First-principles data

Task: estimate the HSEsol result for ZnSr2O2Br2 (I4/mmm).
Answer: formation enthalpy -2.3 eV atom⁻¹

Q: What does r²SCAN give for CNSeI (Pnma)?
A: The ρ is 3.41 g/cm3, the signed distance to the hull of all other phases (positive above) is 486 meV/atom and the cohesive energy of the solid is 3.57 eV atom⁻¹.

Q: What does PBE give for TmPt3 (Pm-3m)?
A: The volume is 17 A^3/atom.
Experiment gives it a volume of 16.48 Å³/atom (diffraction).

Task: estimate the PBE result for VNaCl3 (Pnnm).
Answer: maximum local magnetic moment 2.25 μ_B, saturation magnetisation μ_0M_s 0.00 T and E(lowest non-FM order) − E(FM) -228 meV per magnetic atom

Task: estimate the r²SCAN result for Sr2NiTeO6 (P21/c).
Answer: magnetization M 0.0 Bohr magnetons per atom

Q: What does r2SCAN+U give for Cr2Fe4Pb2O11 (R3)?
A: The ρ is 5.65 g/cm3 and the signed distance to the hull of all other phases (positive above) is 69 meV/atom.

Task: estimate the PBEsol+DMFT at 600 K, paramagnetic result for MnSr2Ge2O7 (P-42_1m).
Answer: largest equal-time local moment along one axis in DMFT 4.85 μ_B, maximum persistent local magnetic moment along one axis in the paramagnetic state (DMFT) 4.8 μ_B and paramagnetic DFT+DMFT gap 3.5 eV
When MnSr2Ge2O7 (P-421m) is measured, the band gap is 3.5 eV (powder, diffuse reflectance).

Task: estimate the r²SCAN result for BiCuLaSb (P4/nmm).
Answer: magnetization M 0.0 Bohr magnetons per atom

Q: What does r2SCAN+rVV10 give for 3C-SiC (F-43m)?
A: The magnetization M is 0.0 Bohr magnetons per atom.

Task: estimate the r²SCAN result for Al2ThLa (P2_1/m).
Answer: ρ 6.23 g/cm3, cohesive energy of the solid 4.63 eV atom⁻¹ and electronic density of states at the Fermi level N(E_F) 0.665 per eV per atom

Q: What does r2SCAN+U give for WFeLiO4Cl (P2_1/m)?
A: The ρ is 4.62 g/cm3 and the signed distance to the hull of all other phases (positive above) is 25 meV/atom.

Q: What does r²SCAN give for IrS2 (Pbcn)?
A: The volume is 17 A^3/atom.
As measured, IrS2 (Pnma) has a volume of 16.54 Å³/atom (diffraction).

Task: estimate the r²SCAN result for V2NbKO8 (R-3) (spin-unpolarized).
Answer: B_0 18 GPa

Q: What does r2SCAN+U+rVV10 give for CrNaPO4 (C2/c)?
A: The signed distance to the hull of all other phases (positive above) is 38 meV/atom.

Task: estimate the r²SCAN result for BeBaSiO4 (P6_3).
Answer: volume 13 A^3/atom

Task: estimate the HSEsol result for Al4NaAs3Te2 (Amm2).
Answer: calculated min. direct gap 1.44 eV, ρ 3.97 g/cm3 and signed distance to the hull of all other phases (positive above) 28 meV/atom

Q: What does r²SCAN give for CaO4 (P4/mmm)?
A: The formation enthalpy is -1.2 eV atom⁻¹.

Q: What does PBE give for CoFeB4 (P2_1/m)?
A: The ρ is 6.04 g/cm3, the signed distance to the hull of all other phases (positive above) is 84 meV/atom, the cohesive energy of the solid is 6.02 eV atom⁻¹ and the electronic density of states at the Fermi level N(E_F) is 0.50 per eV per atom.

Q: What does PBE give for HfCs2S3 (C2/m)?
A: The formation enthalpy is -1.5 eV atom⁻¹.

Q: What does r²SCAN give for Al2ZnNi5 (Pmm2)?
A: The calculated band gap E_g is 0.0 eV.

Task: estimate the HSE06 result for SnRu2Ge2 (P-4c2).
Answer: calculated band gap E_g 0.8 eV

Q: What does r2SCAN+U+rVV10 give for VBr3 (R-3c)?
A: The volume is 25 A^3/atom.

Task: estimate the r²SCAN result for PbCdNa2 (F-43m).
Answer: volume 25 A^3/atom
When it is measured, the volume is 25.22 Å³/atom (diffraction).

Q: What does PBE give for Ga2Ni3Y (P6/mmm)?
A: The calculated band gap E_g is 0.0 eV.

Q: What does r2SCAN+U give for Mo2SrO4 (Cmcm)?
A: The volume is 13 A^3/atom.

Q: What does r2SCAN+U+rVV10 give for K2NiF4-type CrSr2O4?
A: The magnetization M is 0.0 Bohr magnetons per atom.

Q: What does r2SCAN linear response give for VFeF6 (R-3) (transition: Curie)?
A: The T_C^MFA (linear response) is 298 K, the Curie-Weiss temperature from linear response is -183 K, the spin-wave bandwidth (linear response) is 87 meV and the spin-wave stiffness D from linear response is 239 meV Å².

Task: estimate the r2SCAN+U result for MoAgF8 (P4_2/m).
Answer: ρ 4.17 g/cm3 and signed distance to the hull of all other phases (positive above) 95 meV/atom

Task: estimate the r2SCAN+rVV10 result for HfSiPS2 (P-3m1).
Answer: magnetization M 0.0 Bohr magnetons per atom

Task: estimate the HSE06+D3 result for PbK2O2 (Cm).
Answer: formation enthalpy -1.3 eV atom⁻¹

Q: What does r²SCAN give for Al3CdZr3 (P-6m2) (spin-unpolarized)?
A: The ρ is 5.69 g/cm3, the cohesive energy of the solid is 4.46 eV atom⁻¹ and the electronic density of states at the Fermi level N(E_F) is 0.76 per eV per atom.

Task: estimate the r²SCAN result for 6H-perovskite MgBa3Sb2O9.
Answer: magnetization M 0.0 Bohr magnetons per atom